First-principles data

Crystal & Symmetry & Case & lab value & Functional & Remark & Result \\
\hline
tetragonal GaZr$_2$MoN$_5$ (gallium zirconium molybdenum nitride) & I$\bar{4}$m2, #119 & - & - & DFT (r2SCAN) & the magnetic order is undecided & magnetic moment per atom 0.06 Bohr magnetons per atom \\
tetragonal MnTh$_2$N$_4$ (manganese thorium nitride) & I4/mmm, #139 & - & - & PBEsol+DMFT at 600 K & - & share of the density of states projected onto magnetic ions at the poorer gap edge in dynamical mean-field theory (0 if there is no gap or a wide band sets it) 0.00 % \\
orthorhombic Ge1 O5 W1 & P2$_1$2$_1$2$_1$, #19 & - & - & r2SCAN+rVV10 & - & magnetic moment per atom 0.00 Bohr magnetons per atom \\
orthorhombic-I TiO$_2$ & - & - & TiO2 (P42/mnm): shear modulus 111.6 GPa (Hill average of measured elastic constants); TiO2 (tetragonal): Young's modulus 283 GPa & DFT (r2SCAN) & - & G 120 GPa; elastic modulus (E) 310 GPa \\
triclinic F1 Mo1 O5 V1 & P1, #1 & - & - & r2SCAN+rVV10 & - & energy above the lowest-energy combination of other phases 38 meV per atom \\
monoclinic Fe$_3$InO$_6$ (iron indium oxide) & Cm, #8 & - & - & r2SCAN+U & - & largest atomic magnetic moment 3.93 μ_B; saturation magnetic polarisation J$_s$ 0.00 T; ferromagnetic stabilization energy relative to the lowest competing magnetic order -185.8 meV per magnetic atom \\
tetragonal Co$_6$InN$_3$ (cobalt indium nitride) & P$\bar{4}$m2, #115 & - & - & DFT (r2SCAN) & - & calculated energy gap 0.00 eV \\
tetragonal As4 Ga1 Li1 Si2 & I$\bar{4}$, #82 & - & - & DFT (r2SCAN) & - & magnetic moment per atom 0.00 Bohr magnetons per atom \\
NaZrON & Pmmn & - & - & r2SCAN+rVV10 & - & mass per unit volume 4.87 g/cm³; cohesive energy E$_c$ 5.93 eV/atom \\
tetragonal LiTa$_{12}$O$_{12}$ (lithium tantalum oxide) & P4/mmm, #123 & - & - & DFT (PBEsol) & - & mass per unit volume 13.20 g/cm³; energy above the lowest-energy combination of other phases 65 meV per atom; electronic density of states at the Fermi level N(E$_F$) 0.35 per eV per atom \\
monoclinic Al1 F8 Sb1 & C2/c, #15 & - & - & DFT (r2SCAN) & - & bulk modulus K 32 GPa \\
Mg3TiO5 & R-3m & - & - & DFT (r2SCAN) & - & calculated energy gap 4.25 eV \\
tetragonal Sc$_3$MgSi (scandium magnesium silicide) & P4/nmm, #129 & - & - & DFT (r2SCAN) & - & heat of formation -0.30 eV/atom \\
triclinic Ag2 Bi1 Ge1 O5 & P$\bar{1}$, #2 & - & - & r2SCAN+rVV10 & - & mass per unit volume 7.09 g/cm³ \\
orthorhombic Cs1 Ge2 K2 Li1 Si2 & Pnma, #62 & - & - & DFT (r2SCAN) & - & heat of formation -0.25 eV/atom \\
hexagonal La$_3$Mg$_3$PdGe$_2$ (lanthanum magnesium palladium germanide) & P$\bar{6}$2m, #189 & compare: mixture & - & BEEF-vdW against the same mixture relaxed again & - & BEEF-vdW energy relative to the mixture of competing phases -37 meV per atom \\